DFT results

LDA predicts that HfRh3 [Pm-3m, #221] (under an applied pressure of 8 GPa) has a density of states within about 0.2 eV of the Fermi energy of 0.845 states/eV per atom and a mean magnitude of the group velocity on the Fermi surface of 4.468 10⁵ m/s. HSE06@PBE predicts that BaZrO2Cl2 [P4mm, #99] (under an applied pressure of 16 GPa) has a calculated lowest direct band-gap energy E_dir of 4.171 eV. PBEsol gives NaHgP [P63mc] a shear modulus (VRH average) of 13.37 GPa, a Young's modulus E in the Hill approximation of 35.36 GPa, an elastic constant C11 of 97.31 GPa, an elastic constant C12 of 47.85 GPa, an elastic constant C13 of 5.83 GPa and an elastic constant C33 of 37.68 GPa. r2SCAN+rVV10 predicts that Co2TiWO8 [Amm2, #38] (constrained to the Co2ZrWO8 lattice) has a maximum local spin moment of 2.810 Bohr magnetons. PBEsol gives a freestanding sheet of CrCl3 (constrained to the CrBr3 lattice) an avg. NN distance rNN of 2.365 Å, a height difference Δz between the highest and lowest atoms of 2.555 Å and a ⟨dNN⟩ (Cl site, 2-fold coordination) of 2.365 Å. LDA gives AlB5N6 [Cm] (+2.4% biaxial strain in the (001) plane, other dimensions held) (remark: doubtful) a me* of 0.68 mₑ. PBEsol predicts that GeO2 [Pa-3] (at 6 GPa) has a calculated VBM–CBM gap of 1.42 eV. When GeO2 (rutile, P42/mnm) at ambient pressure is measured, the band gap is 4.68 eV (10 K, optical absorption). LDA gives Ge2SSe [Pmn2_1, #31] an atomic volume of 20.5 Å³ per atom.